Calculated properties

PBE0@PBE predicts that MoWS4 (P-6m2) (-2% biaxial strain in the (0001) plane) has a calculated smallest direct gap of 3.208 eV. In experiments on unstrained MoWS4 (alloy, P63/mmc), the smallest direct gap is 1.92 eV (80 K, reflectance).